First-principles data

We ran PBE+U on Eu2Cu9Co3As7 (space group #174) and found that its cell length a is 9.706 Å and its lattice parameter c is 3.950 Å.
We ran DFT (r2SCAN) on Pb2HfZrO6 (space group #107) (at 5 GPa) and found that its cell length a is 5.780 Å, its lattice parameter c is 8.379 Å, its D_calc is 9.255 g/cm^3, its mean NN distance is 2.122 Å and its average nearest-neighbor distance at the 6-coordinate Zr site is 2.083 Å.
When Au3Ag3Sn2 (space group #6) is calculated with DFT (PBEsol), the cell length a is 5.323 Å, the unit-cell parameter b is 3.033 Å, the lattice parameter c is 9.326 Å, the D_calc is 12.70 g/cm^3, the mean NN distance is 2.867 Å and the β (conventional cell) is 90.21 °.
We ran DFT (PBEsol) on Tl2BiSbSe4 (space group C2/m) (+2% biaxial strain in the (010) plane) and found that its cell length a is 15.24 Å, its unit-cell parameter b is 4.141 Å, its lattice parameter c is 7.416 Å, its D_calc is 7.588 g/cm^3, its mean NN distance is 2.983 Å and its minimum first-shell distance around Se is 2.892 Å.
When Ta5TiC3Si3 (space group #8) is calculated with DFT (PBEsol), the cell length a is 19.35 Å, the unit-cell parameter b is 3.129 Å, the lattice parameter c is 5.532 Å, the D_calc is 10.91 g/cm^3, the mean NN distance is 2.236 Å and the β (conventional cell) is 102.8 °.
When AuAlO2 (space group #156) is calculated with PBE+D3(BJ), the cell length a is 2.996 Å, the lattice parameter c is 6.555 Å, the D_calc is 8.338 g/cm^3 and the mean NN distance is 1.895 Å.
When KYHf2Se6 (space group #38) is calculated with DFT (PBEsol), the cell length a is 10.27 Å, the unit-cell parameter b is 7.210 Å, the lattice parameter c is 7.501 Å, the D_calc is 5.735 g/cm^3 and the mean NN distance is 2.697 Å.
We ran DFT (r2SCAN) on Mg2SnSiN4 (space group #5) (under biaxial strain of +2.4% in the (001) plane) and found that its cell length a is 10.31 Å, its unit-cell parameter b is 4.815 Å, its lattice parameter c is 9.085 Å, its D_calc is 4.180 g/cm^3, its mean NN distance is 1.906 Å and its minimum first-shell distance around Mg is 2.082 Å.
When B1 HgTe (initialized in the P3121 phase) is calculated with DFT (PBEsol) (remark: doubtful: the cell's symmetry or starting geometry may have kept it from a lower structure), the cell length a is 6.011 Å, the D_calc is 10.04 g/cm^3, the mean NN distance is 3.005 Å and the shortest interatomic distance involving Hg is 3.005 Å. Experiment gives HgTe (F-43m) a density of 8.17 g/cm³.
When Cd4SiS6 (space group #9) is calculated with DFT (PBEsol), the cell length a is 12.28 Å, the unit-cell parameter b is 7.021 Å, the lattice parameter c is 12.29 Å, the D_calc is 4.484 g/cm^3, the mean NN distance is 2.338 Å and the β (conventional cell) is 110.4 °. When it is measured, a = 12.31, b = 7.041, c = 12.336 Å (diffraction structure determination, on the paper's own axes) and the density is 4.422 g/cm³ (monoclinic, calculated from X-ray cell).
When CdZnTe2 (space group #160) is calculated with DFT (r2SCAN), the cell length a is 4.471 Å, the lattice parameter c is 44.14 Å, the D_calc is 5.645 g/cm^3 and the mean NN distance is 2.712 Å.
When Sc3GaO6 (space group #146) (at 4 GPa) is calculated with DFT (LDA), the cell length a is 5.166 Å, the lattice parameter c is 13.69 Å, the D_calc is 4.731 g/cm^3, the mean NN distance is 1.977 Å, the minimum first-shell distance around O is 1.929 Å and the maximum first-shell bond length around oxygen is 2.157 Å.
When MgCdSn2O6 (space group #146) (under biaxial strain of +2% in the (0001) plane) is calculated with DFT (PBEsol), the cell length a is 5.505 Å, the lattice parameter c is 14.18 Å, the D_calc is 6.293 g/cm^3, the mean NN distance is 2.092 Å, the minimum first-shell distance around Mg is 2.107 Å and the maximum first-shell bond length around magnesium is 2.218 Å.
When MoReS2Se2 (space group #8) (uniaxially strained by -2.4% along [010]) is calculated with PBE+D3(BJ) (remark: doubtful: the cells may differ in a second way, such as a distortion that only some of them made, so their differences needn't come from the stated change), the cell length a is 25.55 Å, the lattice parameter c is 5.570 Å, the D_calc is 7.776 g/cm^3, the mean NN distance is 2.429 Å, the minimum first-shell distance around Mo is 2.391 Å and the maximum first-shell bond length around molybdenum is 2.570 Å.
We ran DFT (r2SCAN) on Nb6BiSb (space group Pm-3) and found that its cell length a is 5.315 Å, its D_calc is 9.820 g/cm^3, its mean NN distance is 2.710 Å, its minimum first-shell distance around Nb is 2.623 Å and its maximum first-shell bond length around niobium is 3.255 Å.
When Ge4S2SeTe (space group #6) (under biaxial strain of +1% in the (001) plane) is calculated with rev-vdW-DF2, the cell length a is 4.330 Å, the unit-cell parameter b is 3.950 Å, the lattice parameter c is 11.39 Å, the D_calc is 4.862 g/cm^3, the mean NN distance is 2.532 Å and the minimum first-shell distance around Te is 2.798 Å.
We ran DFT (PBEsol) on Hf5Ti3N8 (space group C2/m) and found that its cell length a is 10.80 Å, its unit-cell parameter b is 6.238 Å, its lattice parameter c is 5.367 Å, its D_calc is 11.19 g/cm^3, its mean NN distance is 2.184 Å and its β (conventional cell) is 109.6 °.
When fluorite-type PtGa2 (space group Fm-3m) is calculated with DFT (PBE), the cell length a is 6.010 Å, the D_calc is 10.24 g/cm^3 and the mean NN distance is 2.602 Å. Measurements on it find a = 5.923 Å (cubic).
When CdZn4S4Se (space group R3m) is calculated with DFT (PBE), the cell length a is 3.936 Å, the lattice parameter c is 49.01 Å, the D_calc is 4.404 g/cm^3, the mean NN distance is 2.395 Å, the minimum first-shell distance around Zn is 2.357 Å and the maximum first-shell bond length around zinc is 2.472 Å.
When NiHfO3 (space group #148) (ferromagnetic) is calculated with DFT (PBE), the cell length a is 5.331 Å, the lattice parameter c is 13.95 Å, the D_calc is 8.273 g/cm^3 and the mean NN distance is 2.047 Å.
When Bi2O2Se (space group #139) is calculated with DFT (PBEsol), the cell length a is 3.871 Å, the lattice parameter c is 12.14 Å, the D_calc is 9.656 g/cm^3 and the mean NN distance is 2.502 Å. Experiment gives it a = 3.886, c = 12.207 Å (high-resolution X-ray diffraction).
When 2H-WSSe (under biaxial strain of -2% in the (0001) plane) is calculated with PBE+D3(BJ), the cell length a is 3.151 Å, the lattice parameter c is 12.53 Å, the D_calc is 9.094 g/cm^3, the mean NN distance is 2.440 Å, the minimum first-shell distance around S is 2.399 Å and the maximum first-shell bond length around sulfur is 2.399 Å.
When CuO (space group #131) is calculated with DFT (PBEsol), the cell length a is 2.897 Å, the lattice parameter c is 5.103 Å, the D_calc is 6.167 g/cm^3, the mean NN distance is 1.930 Å, the minimum first-shell distance around Cu is 1.930 Å and the maximum first-shell bond length around copper is 1.930 Å. In experiments on CuO (C2/c), the density is 6.4 g/cm³ (293 to 298 K).
We ran DFT (PBE) on ZnLa4HgSe8 (space group I-4) (-2% biaxial strain in the (001) plane) and found that its cell length a is 9.792 Å, its lattice parameter c is 9.279 Å, its D_calc is 5.425 g/cm^3, its mean NN distance is 2.722 Å, its minimum first-shell distance around Hg is 2.730 Å and its maximum first-shell bond length around mercury is 2.730 Å.